First-principles data

crystal & symmetry & system & functional & remark & result & experimental value \\
\hline
Co3Ni2Si10 & I4/mmm & under biaxial strain of -2.4% in the (110) plane & MACE-MPA-0 (machine-learned potential) & - & atomic volume 13 Å³ per atom & - \\
Cd4Hg2SSe5 & P3m1 & uniaxial strain ∥ [0001]: +0.5% & Stillinger-Weber (force field) & - & energy relative to the unstrained structure 0.183 meV per atom; stress along the uniaxial loading direction (positive for tension) 0.406 GPa & - \\
CsVBr3 & P6_3/mmc & spin-polarized, FM & GGA-PBEsol & - & calculated band gap 0.2 eV & - \\
MnFe2CoNi8 & Pmm2 & under biaxial strain of +0.8% in the (010) plane & MEAM (force field) & - & energy relative to the unstrained structure 1.146 meV per atom; ⟨σ_∥⟩ (tension positive) 2.018 GPa & - \\
rock-salt NaF & Fm-3m & - & PBE+D3(BJ) & - & atomic volume 13 Å³ per atom & volume = 12.44 Å³/atom (303 K, diffraction) \\
Ge3C & P3m1 & - & GGA-PBE & - & atomic volume 18 Å³ per atom & - \\
chalcopyrite silver gallium sulfide & - & - & PET-OMAD-S (machine-learned potential) & - & lowest optical phonon frequency at Γ (imaginary shown as negative) 35.23 1/cm & - \\
Na2Ga2Se3Te & P3m1 & - & PBE+D3(BJ) & - & mass per unit volume 4.633 g/cm³; average nearest-neighbor distance 2.615 Å; cell parameter a 3.966 Å; unit-cell parameter c 14.47 Å; average nearest-neighbor distance at the 4-coordinate Na site 2.945 Å & - \\
GaAlSb2 & Cm & Cm chemical order, 56% hetero-pairs & GGA-PBE & - & formation energy per atom -0.2 eV/atom & - \\
ScGaN2 & R-3m & - & GGA-PBE & - & elastic stiffness c33 404.3 GPa; elastic stiffness c44 73.93 GPa; VRH Poisson's ratio 0.304; polycrystalline P-wave velocity 7.606 km/s; polycrystalline shear wave velocity 4.034 km/s; Debye temperature (elastic) 610.1 K & - \\
PZT 50/50 & P4/mmm & - & HSEsol & - & calculated lowest direct bandgap 2.776 eV & - \\
GeSiC2 & P6_3mc & - & GGA-PBE & - & mass per unit volume 4.572 g/cm³; average nearest-neighbor distance 1.920 Å; cell parameter a 3.170 Å; unit-cell parameter c 10.41 Å; average nearest-neighbor distance at the 4-coordinate Ge site 1.971 Å & - \\
SnSi2CGe2 & P3m1 & - & PET-OMat-S (machine-learned potential) & - & formation energy per atom 0.4 eV/atom & - \\
CdNdPd & P-62m & - & r²SCAN & doubtful: it includes the strain energy of another functional's geometry & formation energy per atom -0.7 eV/atom & - \\
InGa3Se4 & Cm & under biaxial strain of +0.8% in the (100) plane & PET-MAD-S 1.6+D3(BJ) (machine-learned potential) & - & atomic volume 26 Å³ per atom & - \\
Rb2PtC2 & P-3m1 & cell parameters taken from K2PtC2 & GGA-PBE & doubtful & direction-averaged optical dielectric constant 7.257; long-wavelength index of refraction (isotropic average) 2.694 & - \\